First-principles data

We ran r2SCAN+rVV10 on ZnAlSbTe [Pmm2] and found that its incompressibility is 53 GPa. We ran r²SCAN on the CaBiTaO5(21-1) surface [P2_1/c] and found that its ionization energy is 6.34 eV. When CaTh4As5 [Immm] is calculated with r²SCAN, the shear modulus G is 50 GPa and the E-modulus is 128 GPa. When Mg2VSbO6 [R3] is calculated with r2SCAN+U, the volumetric mass density is 4.99 g/cm³ and the formation energy with respect to competing phases is 30 meV atom⁻¹. When Ag2MgGeSe4 [I-4] (temperature: 300) is calculated with PBEsol, the PBEsol phonon thermal conductivity in the c direction at 300 K from the Boltzmann transport equation is 0.52 W m-1 K-1. When Rb2CuTaTe4 [Fddd] is calculated with r2SCAN+rVV10, the theoretical energy gap is 1.61 eV. When PrZrN2 [R-3m] is calculated with r²SCAN, the volumetric mass density is 7.50 g/cm³, the formation energy with respect to competing phases is -9 meV atom⁻¹ and the electronic DOS g(E_F) is 0.25 per eV per atom. We ran r2SCAN+rVV10 on the (001) surface of SrCaTi2O6 [Cmcm] and found that its surface energy σ is 1.42 J m⁻². When CdPo [F-43m] is calculated with r²SCAN (remark: without scattering by electrons), the lattice contribution to the thermal conductivity along a at 300 K (Boltzmann transport, r2SCAN functional) is 3.71 W m-1 K-1, the lattice thermal conductivity along the b axis at 300 K (BTE, r2SCAN) is 3.71 W m-1 K-1, the κ_ph ∥ c (300 K, BTE, r2SCAN) is 3.71 W m-1 K-1, the isotope-pure κ_ph at T = 300 K, averaged over directions (BTE, r2SCAN) is 3.72 W m-1 K-1 and the maximum directional lattice thermal conductivity at 300 K from the Boltzmann transport equation with r2SCAN is 3.71 W m-1 K-1. We ran r²SCAN on Hf3B4 [Immm] and found that its incompressibility is 223 GPa. When Sc4Ni3Al16 [P4/mmm] is calculated with r²SCAN, the volumetric mass density is 3.50 g/cm³, the formation energy with respect to competing phases is 31 meV atom⁻¹, the E_coh per atom is 4.31 eV/atom and the electronic DOS g(E_F) is 0.23 per eV per atom. We ran HSE06 on nadorite (PbSbO2Cl) and found that its theoretical energy gap is 2.80 eV. We ran G0W0 from r2SCAN on hP16-WB3 [P63/mmc] (start: r²SCAN) and found that its G0W0 electron lifetime at 2 eV is 11.5 fs, its G₀W₀ IMFP for 2 eV electrons is 3.6 nm, its τ_h at 2 eV (G₀W₀) is 20.7 fs, its G0W0 hole inelastic mean free path at 2 eV is 9.8 nm and its G₀W₀ IMFP for 5 eV electrons is 1.3 nm. When Dy2TeSe2 [Immm] is calculated with HSE06, the average volume per atom is 32.1 Å³ per atom. When NaTe2IO8 [C2/c] is calculated with r²SCAN, the formation energy is -0.91 eV/atom. When AuScS2 [R-3m] is calculated with HSE06, the theoretical energy gap is 2.21 eV. When PbTaSe2 [P-6m2] is calculated with r²SCAN, the average volume per atom is 23.4 Å³ per atom. In the lab, it shows a volume of 23.96 Å³/atom (diffraction). When LiPu4Ir3 [Im-3m] is calculated with r²SCAN, the incompressibility is 109 GPa. When KMn3O6 [C2/c] is calculated with r2SCAN+U, the average volume per atom is 14.2 Å³ per atom. When Sc3TaN4 [Cmmm] is calculated with PBEsol, the formation energy is -1.95 eV/atom. When Fe6Ga2B [P4/mmm] (double counting: fixed, bands: r2scan, kelvin: 600) is calculated with r2SCAN+DMFT at 600 K with a fixed double counting, paramagnetic, with an assumed rate for phonons, the electrical resistivity at 600 K from dynamical mean-field theory is 132 μΩ cm and the paramagnetic-state thermoelectric power at 600 K from dynamical mean-field theory is 1 μV K⁻¹. We ran r²SCAN on Ti2SnO6 [P-31m] (remark: without LO-TO splitting) and found that its highest-frequency Γ mode without LO–TO splitting is 742 cm-1. When ZrGe2O6 [P-31m] is calculated with an independent-particle absorption spectrum (r2SCAN, shifted to HSE06's gap), the theoretical offset of the absorption edge above E_g is 0.17 eV, the optical birefringence at 589 nm is 0.003 and the refractive index at 589 nm is 2.01. When Re2N [P6_3/mmc] (gap: HSE06, wavelength: 365, period: 100, width: 30, height: 150) is calculated with an index that was given by hand (remark: with an index that was given by hand), the ER of the wire-grid polarizer (WGP) at 365 nm is 43.9 dB, the TM transmittance of the wire-grid polarizer at 365 nm is 62 %, the optical constant n of the film at a wavelength of 365 nm is 3.52 and the imaginary part of the film's refractive index at 365 nm is 2.72.